First-principles data

Within DFT-PBEsol, Mg2CdZnO4 (P4/mmm) is found to have a lowest optical phonon at the zone centre (negative if imaginary) of 110.0 cm⁻¹.

B2 PtAl (Pm-3m) (+1.5% (001) biaxial strain) was studied in DFT-PBE, where its volume equals 15 Å³/atom.

Within r²SCAN+rVV10, Ge2Y2O5 (P-3m1) (remark: doubtful) is found to have a hole mass (harmonic mean over directions) of 1.416 m_e.

Within DFT-r2SCAN, CsCl-type MgPd (+1% [001] uniaxial strain) is found to have a density of states within about 0.2 eV of the Fermi level of 0.406 states/eV per atom, an energy relative to the unstrained cell of -0.219 meV/atom and a uniaxial stress, positive in tension of -0.944 GPa.

Within MACE-MPA-0 (machine-learned potential), In5BN3P3 (Cm) is found to have a formation energy of 0.1 eV/atom.

GeSiO4 (I-4) (+2.25% (001) biaxial strain) was studied in HSE06@PBE, where its calculated smallest direct gap equals 6.491 eV.

Within DFT-PBEsol, sinoite (disilicon dinitride oxide) (+2% [001] uniaxial strain) (remark: without LO-TO splitting) is found to have a highest zone-center phonon frequency of 1062 cm-1.

Within RPBE, Ge2Si (P3m1) (+2% [11-20] uniaxial strain) (remark: doubtful: the gap is so narrow that the bands may be crossed or inverted) is found to have a calculated band gap of 0.0 eV.

hcp titanium was studied in DFT-PBEsol, where its volume equals 17 Å³/atom. In experiments on it, the volume is 17.66 Å³/atom (diffraction).

Within GFN1-xTB (tight binding), InGaAl2P4 (R3m) (-1.5% [0001] uniaxial strain) is found to have a volume of 23 Å³/atom.

Within DFT-HSE06, Y2InGaSe6 (P-6m2) (under an applied pressure of 2 GPa) is found to have a calculated band gap of 0.4 eV.

ScSbTe3 (Immm) (under an applied pressure of 4 GPa) was studied in DFT-PBE, where its volume equals 28 Å³/atom.

SnSi11 (R3) (+1.5% (0001) biaxial strain) was studied in DFT (LDA), where its strain normal to the (0001) plane equals -0.522 %.

Within DFT-r2SCAN, pyrite-type OsS2 (Pa-3) is found to have a calculated smallest direct gap of 0.494 eV.

Within GFN1-xTB (tight binding), Ge9Si (R3m) (-1% uniaxial strain along [11-20]) is found to have an energy relative to the unstrained cell of 0.730 meV/atom and a uniaxial stress, positive in tension of -0.963 GPa.

Within MACE-MPA-0 (machine-learned potential), MnFePtNi (P3m1) (remark: without LO-TO splitting) is found to have a highest zone-center phonon frequency of 224 cm-1.

2H-niobium disulphide was studied in rVV10, where its bulk modulus equals 52 GPa. When NbS2 (phase not stated) is measured, the bulk modulus is 57 GPa.

WCr3O8 (Pm) (-1.5% (001) biaxial strain) was studied in optB88-vdW (remark: doubtful: the k-mesh, or the interpolation on it, may be too coarse), where its net magnetic moment equals 0.6 μB/atom.

TiMn2 Laves phase (-2.4% (0001) biaxial strain) was studied in DFT-r2SCAN, where its volume equals 15 Å³/atom. When unstrained TiMn2 (P63/mmc) is measured, the volume is 13.27 Å³/atom (diffraction).

Sn8STe7 (Pmmm) (-2% (100) biaxial strain) was studied in PET-OMAD-S (machine-learned potential), where its energy relative to the unstrained cell equals 6.504 meV/atom and its mean in-plane stress, positive in tension equals -1.752 GPa.

Within DFT-PBEsol, Pb2ZnTe3 (I4/mmm) (remark: doubtful) is found to have a density of states within about 0.2 eV of the Fermi level of 0.089 states/eV per atom.

WNbS3Se (P3m1) was studied in PBE+D3(BJ), where its volume equals 19 Å³/atom.

NbPt3S4Se4 (P2/m) was studied in rVV10, where its density of states within about 0.4 eV of the Fermi level equals 0.337 states/eV per atom.

Within r²SCAN+D3(BJ), HfZr3O8 (P-4m2) is found to have a formation energy of -3.8 eV/atom.